formula & symmetry & system & method & remark & result & observed \\
\hline
PbFCl-type BiOBr & - & - & r2SCAN+D3(BJ) & - & calculated minimum vertical band gap 2.771 eV & smallest direct gap = 3.0 eV (293 K, optical absorption) \\
Hg2ZnSTe2 & I-4m2 & (100) surface, 4.3 Å film & HSEsol & - & calculated minimum vertical band gap 1.695 eV & - \\
monoclinic SbSeCl & C2/m, monoclinic & ultrathin sheet, thickness of 2 layers & r2SCAN+D3(BJ)-ATM & - & calculated minimum vertical band gap 1.457 eV & - \\
monoclinic Ga$_{5}$In$_{3}$Se$_{4}$S$_{4}$ & Pm, monoclinic & ultrathin sheet, thickness of 2 layers & HISS & - & calculated minimum vertical band gap 2.612 eV; m$_{h}$* (harmonic average over directions) 6.842 mₑ & - \\
SiSbTe3 & R-3 & sheet, 2 layers & HSE12s & - & calculated minimum vertical band gap 1.445 eV & bulk SiSbTe3 (R-3): band gap = 0.6 eV (powder, optical absorption edge) \\
BeZn2STe2 & P63mc & (10-10) surface, 6.9 Å film & PBEsol & - & calculated minimum vertical band gap 1.497 eV & - \\
ZrSn3Se8 & P2/m & - & HISS & - & calculated minimum vertical band gap 1.144 eV & - \\
monoclinic AcHO$_{2}$(100) surface & P2$_{1}$/m, monoclinic & film thickness 8.7 Å & r2SCAN & - & calculated minimum vertical band gap 3.702 eV & - \\
Mg2CdZn2S5 & I-4m2 & (100) surface, 7.8 Å film & N12 & - & calculated minimum vertical band gap 2.603 eV & - \\
tetragonal Zn$_{2}$Hg$_{2}$CdTe$_{5}$(100) surface & I$\bar{4}$m2, tetragonal & film thickness 6.7 Å & LDA & - & calculated minimum vertical band gap 1.257 eV & - \\
monoclinic Rb$_{4}$CsF$_{5}$(010) surface & C2/m, monoclinic & film thickness 4.0 Å & HSE06 & - & calculated minimum vertical band gap 6.162 eV & - \\
monoclinic SnGe$_{4}$Te$_{5}$ & Cm, monoclinic & - & rev-vdW-DF2 & - & calculated minimum vertical band gap 0.301 eV & - \\
orthorhombic PdK$_{2}$S$_{2}$(010) surface & Cmc2$_{1}$, orthorhombic & film thickness 5.7 Å & HSE06 & - & calculated minimum vertical band gap 2.442 eV & - \\
monoclinic GaIn$_{5}$Se$_{3}$S$_{3}$ & Cm, monoclinic & ultrathin sheet, 1L nanosheet & rVV10 & - & calculated minimum vertical band gap 1.485 eV & - \\
At & Cmce & sheet, 2 layers & HSE12s & - & calculated minimum vertical band gap 1.628 eV & - \\
rhombohedral SnPbO$_{3}$(11$\bar{2}$0) surface & R$\bar{3}$, rhombohedral & film thickness 8.2 Å & r2SCAN+rVV10 & - & calculated minimum vertical band gap 2.931 eV & bulk SnPbO3 (Fd-3m): band gap = 2.8 eV (powder, UV-vis diffuse reflectance) \\
triclinic AgBSe$_{2}$ & P$\bar{1}$, triclinic & ultrathin sheet, 1L nanosheet & PBEsol+D3(BJ) & - & calculated minimum vertical band gap 1.635 eV & - \\
tetragonal AlIn$_{2}$AsSb$_{2}$(100) surface & I$\bar{4}$m2, tetragonal & film thickness 6.6 Å & PBEsol+D3(BJ) & - & calculated minimum vertical band gap 0.656 eV & - \\
rhombohedral CdK$_{2}$Rb$_{2}$P$_{2}$(11$\bar{2}$0) surface & R$\bar{3}$m, rhombohedral & film thickness 14.5 Å & HSE06 & - & calculated minimum vertical band gap 0.942 eV & - \\
NbS2Br2 & C2/m & sheet, 1 layer & HSE06+D3 & - & calculated minimum vertical band gap 2.717 eV & - \\
monoclinic Ti$_{2}$In$_{2}$O$_{7}$ & C2/m, monoclinic & - & HSE06 & - & calculated minimum vertical band gap 4.884 eV & - \\
GaTeSiAs & P3m1 & sheet, 4 layers & rev-vdW-DF2 & doubtful & calculated minimum vertical band gap 0.402 eV & - \\
hexagonal Cd$_{3}$S$_{2}$Te(10$\bar{1}$0) surface & P6$_{3}$mc, hexagonal & film thickness 3.7 Å & HSE06 & - & calculated minimum vertical band gap 2.222 eV & - \\
tetragonal NiRb$_{2}$H$_{4}$ & I4/mmm, tetragonal & - & sX-LDA & - & calculated minimum vertical band gap 3.531 eV; m$_{h}$* (harmonic average over directions) 1.811 mₑ & - \\